Computed values

FeMn$_8$Ge (space group P2$_1$)
functional: r2SCAN
magnetic moment per atom: 0.9 μB per atom

As$_2$Se$_3$ (space group C2/m)
functional: r2SCAN+rVV10
formation energy per atom: -0.1 eV/atom
experimental value: As2Se3 (P21/c): formation enthalpy -85.9 kJ/mol (at 298 K, by fluorine combustion calorimetry)

ReNaO$_3$ (space group P2$_1$/c)
functional: r2SCAN
volume: 11 Å³/atom

NiCs$_2$SbAs (space group P2$_1$/m)
functional: r2SCAN
formation energy per atom: -0.5 eV/atom

Li2NiF5 (space group C2/m), kelvin: 600
functional: PBEsol+DMFT on the frontier bands at 600 K, paramagnetic
paramagnetic gap from DMFT on the frontier bands: 4.9 eV
single-axis long-lived local moment of the paramagnetic phase with the frontier bands treated in DMFT: 2.7 μ_B
instantaneous m$_{loc}$ along one axis (DMFT, frontier bands): 2.74 μ_B

spessartine garnet Al$_2$Mn$_3$Si$_3$O$_{12}$
functional: r2SCAN+U+rVV10
ρ: 4.22 g/cc
formation energy ΔE$_{cp}$ relative to the most competing phases: -30 meV atom⁻¹
experimental value: density 4.18 g/cm³ (spessartite garnet, mineral specific gravity)

Na2Ca2(O2)3 (space group I213)
functional: r2SCAN
calculated VBM–CBM gap: 3.8 eV

MgH$_6$C$_2$O$_6$S$_2$ (space group P$\bar{3}$), orbitals: C H Mg O S
functional: r2SCAN+rVV10
proportion of oxygen p states at the top of the valence band of a free-standing single layer: 97 %
S s-orbital character of the VBM in the freestanding monolayer: 0.0 %
proportion of sulfur p states at the top of the valence band of a free-standing single layer: 0.0 %
C s contribution to the monolayer conduction band minimum: 12 %
proportion of carbon p states at the bottom of the conduction band of a free-standing single layer: 0.0 %
H s contribution to the monolayer conduction band minimum: 26 %

NiCoOCN$_2$ (space group Pmn2$_1$)
functional: r2SCAN
maximum on-site magnetic moment: 2.42 μ_B
saturation magnetic polarisation J$_s$: 0.00 T
FM stabilisation energy against the most favourable competing order: -109 meV per magnetic atom

Mn$_3$Ni$_2$O$_8$ (space group C2/m)
functional: r2SCAN+U
ρ: 5.24 g/cc
formation energy ΔE$_{cp}$ relative to the most competing phases: 46 meV atom⁻¹

Cs$_2$As$_3$ (space group Fmmm)
functional: diffusion Monte Carlo on cohesion (with LDA's fixed nodes, against r2SCAN)
DMC correction to the cohesive energy: -0.02 eV/atom

ZrSm$_2$S$_5$ (space group Pnma)
functional: G0W0 from r2SCAN
remark: 4f levels left out
minimum direct band gap E$_g$ (G0W0 on r2SCAN): 2.22 eV
energy of the minimum direct gap above E$_g$ in r²SCAN-based G₀W₀: 0.00 eV